Calculated properties

Within r²SCAN, rhombohedral K$_{4}$CrPtF$_{12}$ (space group R$\bar{3}$m) (under biaxial strain of +1% in the (0001) plane) is found to have a net moment of 0.11 μB per atom.

cubic CoPdAgIn (space group F$\bar{4}$3m) (P = 4 GPa) was studied in GGA-PBE, where its net moment equals 0.39 μB per atom.

Within HSEsol, grattarolaite (Fe$_{3}$PO$_{7}$) (remark: not the ground state) is found to have a net moment of 1.36 μB per atom.

As measured, unstrained HoB2 (P6/mmm) has a saturation moment per atom of 3.003 μB (single crystal, 2 K, SQUID magnetization at 5 T along the easy axis). AlB2-type HoB$_{2}$ (under biaxial strain of -1% in the (0001) plane) was studied in DFT-LDA, where its net moment equals 1.39 μB per atom.

Measurements on Ni0.75Pd0.25 (alloy, Fm-3m) find a saturation moment per atom of 0.59 μB. PdNi3 (space group Cmmm) was studied in PW91, where its net moment equals 0.59 μB per atom.

Within WC, rhombohedral CuCdC$_{2}$O$_{6}$ (space group R$\bar{3}$) is found to have a net moment of 0.10 μB per atom.

Within DFT-LDA, ZrTi2Cr2N5 (space group R3m) is found to have a net moment of 0.00 μB per atom.

rhombohedral MnGeCl$_{6}$ (space group R3) was studied in DFT-LDA, where its net moment equals 0.62 μB per atom.